First-principles data

LaAgIn5 (P4/mmm)
functional: HSE
remark: without LO-TO splitting
highest phonon wavenumber at q = 0 (without LO–TO splitting): 152 cm^-1

cubic UCo<sub>4</sub>Al (F-43m)
functional: rVV10
density of states N(E) averaged over approximately E<sub>F</sub> ± 0.2 eV: 1.487 states/eV per atom

demicheleite-(Br) (bismuth sulfide bromide), ε<sub>biax</sub> = +2.4% in the (010) plane
functional: DFT-LDA
calculated smallest valence-to-conduction band gap at the same k-point: 1.873 eV
experiment: BiSBr (Pnma): smallest direct gap 2.03 eV (film, photothermal deflection spectroscopy)

cubic TiV<sub>2</sub>Mn (Fm-3m)
functional: DFT-LDA
volume per atom: 12 A^3/atom

orthorhombic Ce<sub>2</sub>Cu<sub>2</sub>O<sub>2</sub>TeS (Imma)
functional: SOGGA
largest atomic spin magnetic moment: 0.881 Bohr magnetons

tetragonal Ca<sub>2</sub>VO<sub>4</sub> (I4/mmm)
functional: r²SCAN
ΔH<sub>f</sub>: -3.1 eV per atom

orthorhombic SnPd<sub>4</sub>In (Cmmm)
functional: HSEsol
calculated E<sub>g</sub>: 0.0 eV

orthorhombic CFN (Imm2)
functional: rVV10
calculated E<sub>g</sub>: 5.5 eV

Ti6NO (R-3)
functional: GGA-PBEsol
remark: without LO-TO splitting
highest phonon wavenumber at q = 0 (without LO–TO splitting): 620 cm^-1

tetragonal FeCo<sub>8</sub> (I4/mmm)
functional: vdW-DF-C09
remark: doubtful: it includes the strain energy of another functional's geometry
ΔH<sub>f</sub>: 0.0 eV per atom

orthorhombic C<sub>4</sub>H<sub>11</sub>NO<sub>2</sub>S (Pmn2<sub>1</sub>), +2.25% shear, axes [100] and [001]
functional: rVV10
calculated E<sub>g</sub>: 5.7 eV

tetragonal MgTa<sub>2</sub>O<sub>6</sub> (magnesium ditantalate) (P4<sub>2</sub>/mnm), -3% uniaxial strain parallel to [110]
functional: r²SCAN
calculated E<sub>g</sub>: 3.5 eV
experiment: unstrained MgTa2O6 (P42/mnm): band gap 4.28 eV (absorption edge in optical transmission)

NaSc2AsO6 (R3)
functional: r²SCAN
volume per atom: 11 A^3/atom

tetragonal FeCo<sub>2</sub>Al (P4/mmm)
functional: MACE-MPA-0 (machine-learned potential)
volume per atom: 12 A^3/atom

rhombohedral Sc<sub>3</sub>GaAl<sub>3</sub>N<sub>7</sub> (R3m)
functional: MS0
electron effective mass: 0.48 m₀

Ti2Nb2CrN5 (R3m)
functional: MACE-MPA-0 (machine-learned potential)
bulk elastic modulus: 276 GPa